{"compound": "SrCa2MoO6", "space_group": "P-1", "method": "r²SCANh", "volume [A^3/atom]": 14.4}
{"compound": "P4S10", "space_group": "No. 146", "method": "r²SCAN+D4", "formation energy [eV/atom]": -0.18, "experiment": "P4S10 (P-1): formation enthalpy -308.9 kJ/mol (298 K)"}
{"compound": "MoNbF6", "space_group": "No. 123", "method": "r²SCAN+U", "volume [A^3/atom]": 17.6}
{"compound": "pyrargyrite Ag3SbS3", "method": "DFT (PBE)", "volume [A^3/atom]": 23.8, "experiment": "volume 21.91 Å³/atom (diffraction)"}
{"compound": "SrIr3B2", "space_group": "P6/mmm", "method": "r2SCAN meta-GGA", "calculated bandgap energy [eV]": 0.00}
{"compound": "RhAsS", "space_group": "No. 29", "system": "without spin polarization", "method": "r2SCAN meta-GGA", "formation energy [eV/atom]": -0.74}
{"compound": "Ni2Co9U3B4", "space_group": "No. 191", "method": "r2SCAN meta-GGA", "highest magnetic moment on any atom [μ_B]": 2.04, "Js [T]": 0.03, "absolute spin polarisation at the Fermi level [%]": 51}
{"compound": "ZnMgY", "space_group": "No. 189", "method": "r2SCAN meta-GGA", "volume [A^3/atom]": 22.6}
{"compound": "AlCoTh", "space_group": "No. 189", "method": "DFT (PBE)", "formation energy [eV/atom]": -0.52}
{"compound": "Mg2ZnN2", "space_group": "C2/m", "method": "HSE06 hybrid DFT", "calculated minimum vertical gap between the valence and conduction bands [eV]": 1.71, "mass density [g/cm^3]": 3.95}
{"compound": "FeNa2Cl2F4", "space_group": "No. 12", "method": "r²SCAN+U", "calculated minimum vertical gap between the valence and conduction bands [eV]": 1.40}
{"compound": "BaSiN2", "space_group": "No. 64", "method": "r²SCAN+rVV10", "bulk elastic modulus [GPa]": 109}